At the r2SCAN+rVV10 level, Mo2CrNbN4 (P-3m1) shows an average volume per atom of 9.7 A^3/atom.

At the GFN1-xTB (tight binding) level, Pt shows an average volume per atom of 17.3 A^3/atom. In the lab, it shows a volume of 15.08 Å³/atom (diffraction).

According to SevenNet-0 (machine-learned potential), orthorhombic CuGeP2 (Fdd2) has an average volume per atom of 19.4 A^3/atom.

At the r2SCAN+D3(BJ) level, rhombohedral As2O3 (R3m) (-1% uniaxial strain along [1-100]) shows an average volume per atom of 17.9 A^3/atom. Measurements on unstrained As2O3 (P21/c) find a volume of 16.25 Å³/atom (100 K, diffraction).